Calculated properties

compound  symmetry  case  functional  bulk modulus B$_0$ [GPa]  expt.
BeZnSnSiP$_4$  I$\bar{4}$, No. 82  -  PBEsol  84  -
InAlSe$_3$  C2/m, No. 12  -  HSE06+D3(BJ)  34  -
HfZrC$_2$  P4/mmm, No. 123  -  PBEsol  246  -
Zn$_5$Al$_2$S$_8$  I$\bar{4}$m2, No. 119  -  PBEsol  64  -
Ca$_2$AuCuP$_2$  P$\bar{6}$m2, No. 187  -  SevenNet-0 (machine-learned potential)  76  -
Tl$_2$HfZrS$_4$Cl$_2$  Pm, No. 6  -  HISS  30  -
Nb$_3$VSi$_2$C$_2$  P3m1, No. 156  -  SevenNet-0 (machine-learned potential)  188  -
marcasite FeS$_2$  -  pressurized to 4 GPa  PBEsol  192  FeS2 (Pnnm): bulk modulus = 146.5 GPa (powder, high-pressure X-ray diffraction)
CaPbC$_4$N$_4$S$_4$  C2, No. 5  -  SevenNet-l3i5 (machine-learned potential)  24  -
InGaS$_2$  Pmn2$_1$, No. 31  -  LDA  44  -
Nb2AgC  R-3m  -  HSE06  160  -
Al$_5$As$_4$Sb  I$\bar{4}$, No. 82  -  PBEsol  68  -
K$_2$HSBr  P2$_1$/m, No. 11  -  PBEsol  15  -
Y4Se3STe2  C2  -  SevenNet-l3i5 (machine-learned potential)  37  -
Ti$_4$O  Pm$\bar{3}$m, No. 221  -  MACE-MPA-0 (machine-learned potential)  141  -
V$_2$Pd  P4/nmm, No. 129  -  PBEsol  201  -
PbSnSSe  P2$_1$/m, No. 11  -  PBEsol  56  -
Ta$_{10}$MoW  C2/m, No. 12  -  EAM (force field)  207  -
Ba$_3$SrSSe$_3$  Pmmm, No. 47  -  PBEsol  43  -
PbRe2O6  P-31m  -  SevenNet-l3i5 (machine-learned potential)  69  -
CaAg$_4$Sb$_2$  R$\bar{3}$m, No. 166  -  HSE06  55  -
Mg$_3$ZnO$_2$S$_2$  C2, No. 5  -  MACE-MPA-0 (machine-learned potential)  73  -
BaSrAg$_2$Ga$_2$  P$\bar{3}$m1, No. 164  -  MACE-MPA-0 (machine-learned potential)  32  -
MoNi3Zn2  P4/mmm  -  PBEsol  196  -